First-principles data

FeIn [P6/mmm, no. 191], spins parallel | TM | net magnetic moment μ: 1.02 μB per atom
Cr5Al2CN2 [R-3m], spins ferromagnetic | DFT (r2SCAN) | net magnetic moment μ: 0.89 μB per atom
Cr5Rh [P4/mmm, no. 123] | LDA (VWN) (remark: doubtful) | net magnetic moment μ: 0.43 μB per atom
Mn2CoMg [F-43m, no. 216] | SOGGA (remark: not the ground state) | net magnetic moment μ: 1.76 μB per atom
RbFeF6 [R-3, no. 148] | DFT (r2SCAN) | net magnetic moment μ: 0.38 μB per atom
Fe2PtGa3 [P4/mmm, no. 123] | DFT (LDA) | net magnetic moment μ: 0.00 μB per atom
TiCo [Pm-3m], -3.6% uniaxial strain along [111] | BEEF-vdW (remark: doubtful) | net magnetic moment μ: 0.44 μB per atom
Co2Pt4AuNi [P4mm, no. 99] | hybrid DFT (HSE06) | net magnetic moment μ: 0.85 μB per atom
Mn2CoAl [F-43m, no. 216], +1.5% biaxial strain in the (110) plane | N12 (remark: doubtful) | net magnetic moment μ: 0.50 μB per atom [experimental value: Mn2CoAl (F-43m): net moment = 0.482 μB/atom (on a polycrystal)]
D023 MnPd3 [I4/mmm] | SCAN | net magnetic moment μ: 1.27 μB per atom
TaCr2MnO8 [Cm, no. 8] | DFT (PBEsol) | net magnetic moment μ: 0.67 μB per atom
ordered MnAl0.5Ga0.5Ge [Imma, no. 74], spins ferromagnetic | DFT (r2SCAN) | net magnetic moment μ: 0.75 μB per atom
Mn3IrRhTe8 [Cm, no. 8], at 4 GPa | DFT (r2SCAN) (remark: doubtful: it relaxed to a cell whose proportions differ from the given one's by over 8%) | net magnetic moment μ: 0.86 μB per atom
VAgCd2 [P4/mmm, no. 123] | DFT (r2SCAN) | net magnetic moment μ: 0.00 μB per atom
Ag2MnSeO6 [R3, no. 146], spins parallel | CAM-B3LYP | net magnetic moment μ: 0.30 μB per atom
AlVNb2O8 [Cm, no. 8], spins ferromagnetic | mBJ | net magnetic moment μ: 0.17 μB per atom